| Crystal | Space group | expt. | Method | Remark | Heat of formation [eV atom⁻¹] |
|---|---|---|---|---|---|
| Ag2CuSn | P3m1, no. 156 | - | WC | doubtful: it includes the strain energy of another functional's geometry | 0.18 |
| ordered Cd0.2Hg0.8S0.2Te0.8 | Imm2, no. 44 | - | MACE-MPA-0+D3(BJ) (machine-learned potential) | - | -0.18 |
| NbZr2Mo3N6 | P3m1, no. 156 | - | r2SCAN | - | -0.90 |
| ordered Zr0.5Ti0.5Si2 | P2/c, no. 13 | - | PBEsol | - | -0.64 |
| CdZn5SeTe5 | P3m1 | - | WC | doubtful: it includes the strain energy of another functional's geometry | -0.41 |
| Zr3Si3N8 | P-6, no. 174 | - | PBEsol | - | -1.16 |
| CrSn2 | P6_422, no. 181 | - | PBE | not the ground state | 0.37 |
| marcasite-type ruthenium diantimonide | - | formation enthalpy -50.39 kJ/mol (powder, high-temperature direct synthesis calorimetry) | rev-vdW-DF2 | - | -0.09 |